DFT results

At the non-SCC DFTB (tight binding) level, α-cristobalite SiO2 [P41212] (+0.75% biaxial strain in the (001) plane) shows a volume of 13.8 A^3/atom. As measured, unstrained SiO2 (P41212) has a volume of 14.35 Å³/atom (diffraction).
At the DFT (PBE) level, L10 CoPt [P4/mmm] (collinear AFM, moments changing sign from one (110) plane to the next) shows a volume of 13.4 A^3/atom. Measurements on CoPt (P4/mmm) find a volume of 13.34 Å³/atom (diffraction).
According to SevenNet-0 (machine-learned potential), Au3Bi3In2Sn [P3m1] has a G_Hill of 7.24 GPa, a Hill-averaged Young's modulus of 20.77 GPa, a stiffness matrix element C11 of 62.86 GPa, a stiffness matrix element C12 of 48.36 GPa, a stiffness matrix element C13 of 49.20 GPa and a stiffness matrix element C33 of 59.90 GPa.
According to PET-OMat-S (machine-learned potential), FePtPdNi [Pmmm] (-1% uniaxial strain along [001]) has a volume of 13.5 A^3/atom.